YRu4Si6 (I-42m) (-4.5% uniaxial strain along [110]) was studied in HSE12, where its calculated Eg equals 0.00 eV.
Ni4FeAl5 (P4/mmm) was studied in MACE-MPA-0 (machine-learned potential), where its E_f equals -0.60 eV per atom.
Experimentally, C16H6Cl2N4 (P21/c) has a volume of 11.69 Å³/atom (296 K, diffraction). C₁₆H₆Cl₂N₄ (P2₁/c, no. 14) was studied in PET-MAD-S 1.6+D3(BJ) (machine-learned potential), where its atomic volume equals 11.3 Å^3/atom.
TaAuGa₂ (P4/mmm, no. 123) was studied in GGA-PBEsol, where its E_f equals -0.21 eV per atom.
Within PBE0, ordered Hf₀.₂₅Ti₀.₇₅O₂ (Cm, no. 8) is found to have a calculated Eg of 4.46 eV.
Ti₂PtNi (P2₁/m, no. 11) was studied in PET-OMat-S (machine-learned potential) (remark: without LO-TO splitting), where its highest-frequency Γ mode without LO–TO splitting equals 310 cm-1.
Be4Mg2SeTe5 (Cm) was studied in r²SCAN, where its atomic volume equals 25.1 Å^3/atom.
ordered Mg₀.₅Cd₀.₂₅Hg₀.₂₅Te (I-4, no. 82) ((001) plane strained biaxially by +3%) was studied in HSE06, where its calculated Eg equals 1.72 eV.
ordered InSb₀.₅As₀.₅ (P-6m2, no. 187) was studied in r2SCAN-L, where its near-Fermi-level density of states (DOS, window half-width ≈ 0.4 eV) equals 0.453 states/eV per atom.
Within rMS-RPBEl, zinc selenide (ZnSe) (P6₃/mmc, no. 194) is found to have a near-Fermi-level density of states (DOS, window half-width ≈ 0.2 eV) of 0.126 states/eV per atom.
CoPd₂ (Immm, no. 71) ((001) plane strained biaxially by +0.75%) was studied in MS-B86bl, where its net magnetic moment μ equals 0.89 μ_B/atom.
V₆PdGa (Pm-3, no. 200) was studied in PBEsol+SOC, where its net magnetic moment μ equals 0.07 μ_B/atom.
Within r2SCAN+rVV10, Cd₄MnSe₄Te (I-4, no. 82) is found to have an electron band mass of 0.09 m₀.
MgIn2HfO6 (R-3) was studied in GGA-PBEsol, where its atomic volume equals 12.4 Å^3/atom.
NbSn4S6Se4 (P3m1) (+1.2% shear strain between [11-20] and [1-100]) was studied in rMS-RPBEl, where its calculated Eg equals 0.00 eV.
Within GGA-PBEsol, LaRu₂FeO₆ (R3, no. 146) (+2.4% biaxial strain in (0001), no Poisson relaxation) (remark: doubtful: the cell isn't fully relaxed) is found to have a near-Fermi-level density of states (DOS, window half-width ≈ 0.2 eV) of 0.619 states/eV per atom, a spin polarization near EF of 53.39 %, a maximum atom-resolved spin moment of 3.658 μ_B, a total energy per atom referenced to zero strain of 18.85 meV atom⁻¹ and an average in-plane normal stress (+ tensile, − compressive) of 10.48 GPa.